DFT results

## Mg3Zr3Tl2 [Amm2]
MACE-MPA-0 (machine-learned potential) results
VRH shear modulus G: 25.24 GPa
E_VRH: 66.49 GPa

## In3PAs2 [#156]
PET-OMAD-S (machine-learned potential) results
VRH shear modulus G: 26.97 GPa
E_VRH: 69.67 GPa
elastic stiffness constant C11: 98.20 GPa
elastic stiffness constant C12: 37.62 GPa
elastic stiffness constant C13: 31.07 GPa
elastic stiffness constant C33: 106.1 GPa

## RuSi2 [#225], using the CoSi2 cell parameters
PET-OMAD-S (machine-learned potential) results
VRH shear modulus G: 35.64 GPa
E_VRH: 103.6 GPa
elastic stiffness constant C11: 413.4 GPa
elastic stiffness constant C12: 356.9 GPa
elastic stiffness constant C44: 41.64 GPa

## spinel Zr3N4
PBE results
VRH shear modulus G: 84.92 GPa
E_VRH: 223.7 GPa
elastic stiffness constant C11: 288.3 GPa
elastic stiffness constant C12: 161.9 GPa
elastic stiffness constant C44: 103.5 GPa
experimental value: Zr3N4 (Pnma): Young's modulus = 171.5 GPa (film, mean of five paired hardness and modulus readings)

## AgInTe2 [#115]
PET-MAD-S 1.6 (machine-learned potential) results
VRH shear modulus G: 12.32 GPa
E_VRH: 33.62 GPa
total-energy difference E − E_I-42d: 5.47 meV per atom
Poisson's ratio (Voigt–Reuss–Hill average): 0.364
polycrystalline longitudinal elastic wave velocity vl: 3.143 km s⁻¹
vt (polycrystal): 1.453 km s⁻¹
experimental value: AgInTe2 (diamond-like, I-42d): longitudinal speed of sound = 3.159 km/s (ceramic, ultrasonic resonance interference), transverse speed of sound = 1.516 km/s (ceramic, ultrasonic resonance interference)

## BaCaSn2O6 [#123]
SevenNet-l3i5 (machine-learned potential) results
VRH shear modulus G: 81.04 GPa
E_VRH: 204.5 GPa
elastic stiffness constant C11: 269.6 GPa
elastic stiffness constant C12: 86.27 GPa
elastic stiffness constant C13: 76.28 GPa
elastic stiffness constant C33: 272.6 GPa

## B2 AlRh [Pm-3m], on the lattice of MnRh
PET-OMat-S (machine-learned potential) results
VRH shear modulus G: 83.78 GPa
E_VRH: 215.2 GPa
elastic stiffness constant C11: 258.0 GPa
elastic stiffness constant C12: 120.5 GPa
elastic stiffness constant C44: 95.63 GPa
Poisson's ratio (Voigt–Reuss–Hill average): 0.284

## rock-salt ScAs [#225]
PET-OMat-S (machine-learned potential) results
VRH shear modulus G: 50.32 GPa
E_VRH: 125.6 GPa
elastic stiffness constant C11: 187.8 GPa
elastic stiffness constant C12: 30.75 GPa
elastic stiffness constant C44: 37.07 GPa

## SnS2 [Fd-3m]
r2SCAN+rVV10 results
VRH shear modulus G: 31.57 GPa
E_VRH: 77.77 GPa
elastic stiffness constant C11: 77.01 GPa
elastic stiffness constant C12: 33.97 GPa
elastic stiffness constant C44: 40.82 GPa

## cubic BaTiO3
BLYP results
VRH shear modulus G: 98.24 GPa
E_VRH: 241.3 GPa
elastic stiffness constant C11: 251.0 GPa
elastic stiffness constant C12: 96.36 GPa
elastic stiffness constant C44: 115.3 GPa
experimental value: Young's modulus = 120 GPa (cubic, ceramic, above Tc), C11 = 214 GPa (cubic), C12 = 140 GPa (cubic), C44 = 108 GPa (cubic, single crystal, paraelectric phase); BaTiO3 (P4mm): shear modulus = 37 GPa (298 K)

## Cs2CdPbBr6 [#225]
PET-MAD-S 1.6 (machine-learned potential) results
VRH shear modulus G: 10.37 GPa
E_VRH: 27.17 GPa
elastic stiffness constant C11: 46.40 GPa
elastic stiffness constant C12: 12.64 GPa
elastic stiffness constant C44: 7.40 GPa
Poisson's ratio (Voigt–Reuss–Hill average): 0.310

## CrRuO3 [#161]
PET-OMat-S (machine-learned potential) results
remark: not the ground state
VRH shear modulus G: 64.12 GPa
E_VRH: 173.9 GPa
Poisson's ratio (Voigt–Reuss–Hill average): 0.356
polycrystalline longitudinal elastic wave velocity vl: 6.759 km s⁻¹
vt (polycrystal): 3.193 km s⁻¹
Debye temperature from elastic wave velocities: 486.7 K

## TiInN2 [#123], using the HfTiN2 cell parameters
PET-OMat-S (machine-learned potential) results
VRH shear modulus G: 95.84 GPa
E_VRH: 256.1 GPa
elastic stiffness constant C11: 390.7 GPa
elastic stiffness constant C12: 188.9 GPa
elastic stiffness constant C13: 191.1 GPa
elastic stiffness constant C33: 420.6 GPa

## SnSiO4 [#113]
r2SCAN results
VRH shear modulus G: 141.4 GPa
E_VRH: 355.7 GPa
elastic stiffness constant C11: 324.6 GPa
elastic stiffness constant C12: 176.3 GPa
elastic stiffness constant C13: 169.0 GPa
elastic stiffness constant C33: 594.1 GPa

## Ru3CoNi4 [#10]
SevenNet-l3i5 (machine-learned potential) results
VRH shear modulus G: 84.02 GPa
E_VRH: 226.4 GPa
Poisson's ratio (Voigt–Reuss–Hill average): 0.347
polycrystalline longitudinal elastic wave velocity vl: 5.891 km s⁻¹
vt (polycrystal): 2.852 km s⁻¹
Debye temperature from elastic wave velocities: 416.9 K

## MgZnO2 [#166]
rigid-ion Morse (force field) results
VRH shear modulus G: 106.8 GPa
E_VRH: 267.1 GPa
total-energy difference E − E_I-42d: -116.2 meV per atom

## HgZn3Te4 [Cm]
Stillinger-Weber (force field) results
VRH shear modulus G: 19.81 GPa
E_VRH: 52.81 GPa
Poisson's ratio (Voigt–Reuss–Hill average): 0.333
polycrystalline longitudinal elastic wave velocity vl: 3.527 km s⁻¹
vt (polycrystal): 1.765 km s⁻¹
Debye temperature from elastic wave velocities: 190.6 K

## Ba3GeS4 [#221]
MACE-MPA-0 (machine-learned potential) results
VRH shear modulus G: 24.97 GPa
E_VRH: 63.50 GPa
elastic stiffness constant C11: 102.1 GPa
elastic stiffness constant C12: 18.45 GPa
elastic stiffness constant C44: 17.44 GPa
Poisson's ratio (Voigt–Reuss–Hill average): 0.272

## Ga3Se2S [Cm]
PET-OMAD-S+D3(BJ) (machine-learned potential) results
VRH shear modulus G: 24.03 GPa
E_VRH: 59.81 GPa

## CaSrGe2O6 [#123]
PBE+D3(BJ) results
VRH shear modulus G: 118.7 GPa
E_VRH: 285.8 GPa
elastic stiffness constant C11: 288.9 GPa
elastic stiffness constant C12: 98.71 GPa
elastic stiffness constant C13: 94.92 GPa
elastic stiffness constant C33: 291.2 GPa

## wurtzite AlSb [#186]
r2SCAN+D3(BJ) results
VRH shear modulus G: 31.82 GPa
E_VRH: 80.66 GPa
elastic stiffness constant C11: 104.9 GPa
elastic stiffness constant C12: 39.37 GPa
elastic stiffness constant C13: 27.27 GPa
experimental value: AlSb (F-43m): shear modulus = 33 GPa (polycrystal, 298 K); AlSb (zincblende, F-43m): Young's modulus = 79.4 GPa (isotropic polycrystal average)

## In3GaPSb3 [#25], using the In3GaAsSb3 cell parameters
PET-OMAD-S (machine-learned potential) results
VRH shear modulus G: 22.35 GPa
E_VRH: 56.94 GPa

## Ta3VS10 [#6]
PET-MAD-S 1.6 (machine-learned potential) results
remark: doubtful: it relaxed to a cell whose proportions differ from the given one's by over 8%
VRH shear modulus G: 8.85 GPa
E_VRH: 22.78 GPa
Poisson's ratio (Voigt–Reuss–Hill average): 0.287
polycrystalline longitudinal elastic wave velocity vl: 2.775 km s⁻¹
vt (polycrystal): 1.516 km s⁻¹
Debye temperature from elastic wave velocities: 165.4 K

## InAg7O4 [R-3m]
MACE-MPA-0 (machine-learned potential) results
remark: doubtful: it relaxed to a cell whose proportions differ from the given one's by over 8%
VRH shear modulus G: 0.99 GPa
E_VRH: 2.95 GPa
elastic stiffness constant C11: 41.98 GPa
elastic stiffness constant C12: 40.00 GPa
elastic stiffness constant C13: 48.80 GPa
elastic stiffness constant C33: 61.36 GPa

## α-quartz GeO2
PBEsol results
VRH shear modulus G: 24.16 GPa
E_VRH: 59.64 GPa
elastic stiffness constant C11: 55.52 GPa
elastic stiffness constant C12: 21.83 GPa
elastic stiffness constant C13: 23.04 GPa
experimental value: C11 = 64 GPa (single crystal, Brillouin scattering), C12 = 22 GPa (single crystal, Brillouin scattering), C13 = 32 GPa (single crystal, Brillouin scattering); GeO2 (amorphous): Young's modulus = 43 GPa; GeO2 (amorphous, vitreous): shear modulus = 18.1 GPa (298 K)

## CuAuSn8 [#21]
SevenNet-0 (machine-learned potential) results
VRH shear modulus G: 7.50 GPa
E_VRH: 21.38 GPa
Poisson's ratio (Voigt–Reuss–Hill average): 0.426
polycrystalline longitudinal elastic wave velocity vl: 2.711 km s⁻¹
vt (polycrystal): 0.975 km s⁻¹
Debye temperature from elastic wave velocities: 112.0 K

## 2H-GaSb
PBE results
remark: doubtful
VRH shear modulus G: 27.33 GPa
E_VRH: 68.15 GPa
elastic stiffness constant C11: 83.43 GPa
elastic stiffness constant C12: 31.66 GPa
elastic stiffness constant C13: 17.93 GPa
elastic stiffness constant C33: 101.5 GPa
experimental value: GaSb (F-43m): shear modulus = 34.2 GPa (isotropic average of measured elastic constants); GaSb (zincblende, F-43m): Young's modulus = 88 GPa (isotropic polycrystal average)

## In5Al2N7 [#5]
GFN1-xTB (tight binding) results
VRH shear modulus G: 35.13 GPa
E_VRH: 92.12 GPa

## rutile-type ZrO2 [P42/mnm]
PBEsol results
VRH shear modulus G: 94.74 GPa
E_VRH: 247.2 GPa
elastic stiffness constant C11: 254.5 GPa
elastic stiffness constant C12: 183.1 GPa
elastic stiffness constant C13: 150.0 GPa
experimental value: ZrO2 (baddeleyite, P21/c): shear modulus = 97 GPa; ZrO2 (phase not stated): Young's modulus = 200 GPa (ceramic, in tension)

## Al6P2As3Sb [#156]
PET-OMat-S (machine-learned potential) results
VRH shear modulus G: 37.46 GPa
E_VRH: 96.58 GPa
elastic stiffness constant C11: 133.0 GPa
elastic stiffness constant C12: 59.10 GPa
elastic stiffness constant C13: 42.84 GPa
elastic stiffness constant C33: 132.6 GPa

## YZnSn [#74]
PET-OMat-S (machine-learned potential) results
VRH shear modulus G: 17.38 GPa
E_VRH: 47.54 GPa

## BeSnAs2 [#160]
PET-MAD-S 1.6 (machine-learned potential) results
VRH shear modulus G: 40.00 GPa
E_VRH: 98.71 GPa
elastic stiffness constant C11: 122.4 GPa
elastic stiffness constant C12: 32.92 GPa
elastic stiffness constant C13: 28.80 GPa
elastic stiffness constant C33: 130.3 GPa